First-principles data

compound	space group	system	theory	remark	result	experiment
CuAu-ordered InAlAs2	P-4m2	Cu on Al's site	the study of a defect in DD-RSH-CAM (in r2SCAN+rVV10's lattice)	-	DD-RSH-CAM acceptor ionisation energy of the defect, measured from the valence band edge 0.14 eV; DD-RSH-CAM depth of the defect's deepest level from the nearer band edge 0.48 eV	-
SrDyCuSe3	Pnma, no. 62	-	r2SCAN meta-GGA	4f moments left out	net magnetic moment μ 0.00 μ_B/atom	-
LiNi4Cu7	P-1, no. 2	-	r2SCAN meta-GGA	−0.26 eV and −0.36 eV on other faces	r2SCAN-calculated oxygen adsorption energy ΔE_O -0.031 eV	-
(1 0 0) antiperovskite Ti3AlC surface	-	-	r2SCAN meta-GGA	on the TiAl side of (100), with the saddle 0.17 eV below the gas	DFT-r2SCAN reaction barrier for H2 dissociation starting from the free molecule and clean surface 0 eV	-
BGO	I-43d, no. 220	-	r2SCAN meta-GGA	-	V/N 15.4 Å3/atom	volume 15.22 Å³/atom (diffraction)
(0 1 1) C6ON4 surface	P21/c, no. 14	-	r2SCAN+rVV10	-	surface energy 0.18 J m-2	-
Ba2Sn3S8	C2/m, no. 12	-	r2SCAN meta-GGA	-	r2SCAN electronic dielectric constant 5.63	-
2H-indium(III) arsenide	-	interstitial F atom	a hydrogen-like model (on r2SCAN+rVV10's band mass)	a hydrogen-like estimate	defect acceptor level above the valence band edge 0.04 eV; energy separation between the deepest defect level and the nearest band edge 0.04 eV	-
ordered CdGe0.5Si0.5P2	I-4, no. 82	-	r2SCAN meta-GGA	-	ρ 4.27 g/cm³; energy above the convex hull of competing phases 0 meV/atom; cohesive energy Ec 3.26 eV per atom	-
chalcopyrite-type silver iron sulfide	-	-	r2SCAN meta-GGA	-	rigidity modulus 16 GPa; modulus of elasticity 45 GPa	-
fluorite-type cobalt disilicide	-	-	DFT (PBEsol)	-	ΔHf -0.58 eV per atom	formation enthalpy -0.3552 eV/atom
KGdSiS4	P21/m, no. 11	-	r2SCAN meta-GGA	the magnetic order is undecided	net magnetic moment μ 0.00 μ_B/atom	-
(2 1 1) B20 rhenium monosilicide surface	-	-	r2SCAN meta-GGA	-	surface energy 2.66 J m-2	-
(1 1 1) hafnium dodecaboride surface	Fm-3m, no. 225	-	r2SCAN meta-GGA	-	surface energy 2.97 J m-2	-
(0 1 0) Sc5In surface	Cmmm, no. 65	-	r2SCAN meta-GGA	on the Sc side of (010), with the saddle 0.27 eV below the gas	DFT-r2SCAN reaction barrier for NH3 dissociation starting from the free molecule and clean surface 0.00 eV	-
(0 0 1) α-PbO2-type germania surface	Pbcn, no. 60	-	r2SCAN meta-GGA	-	surface energy 1.53 J m-2	-